Simulation summary

Within PBE+U, K2VF6 [Cmcm] is found to have a max. atomic spin moment m_s of 0.980 μB.
As measured, MnGa4 (Im-3m) has an ordered moment of 0.8 μB (cubic PtHg4 type, for Mn, 1.5 K, neutron powder diffraction). MnGa4 [Im-3m] was studied in DFT-LDA, where its max. atomic spin moment m_s equals 0.831 μB.
As measured, unstrained Fe2SiO4 (fayalite, Pnma) has an ordered moment of 3.83 μB (for Fe, 35 K, M2 site, neutron diffraction). Within GGA-PBE, orthorhombic Fe2SiO4 [Fmm2, #42] (+6.75% shear strain between [010] and [100]) is found to have a max. atomic spin moment m_s of 3.425 μB.
A nanosheet of TiBr3 was studied in HSEsol, where its max. atomic spin moment m_s equals 0.846 μB.
tetragonal NiMgCa2O6 [P4/mmm, #123] was studied in BLYP (remark: doubtful), where its max. atomic spin moment m_s equals 0.416 μB.
KNaFeF4 [Amm2] was studied in PW91, where its max. atomic spin moment m_s equals 3.546 μB.
orthorhombic Co3V3Ta6C2 [Imm2, #44] was studied in GGA-PBE, where its max. atomic spin moment m_s equals 0.180 μB.
Experiment gives unstrained MnH2O2 (trigonal, P-3m1) an ordered moment of 4.9 μB (for Mn, 4.2 K). Within HSE06 hybrid DFT, trigonal MnH2O2 [P-3m1, #164] (on the lattice of MgH2O2) is found to have a max. atomic spin moment m_s of 4.226 μB.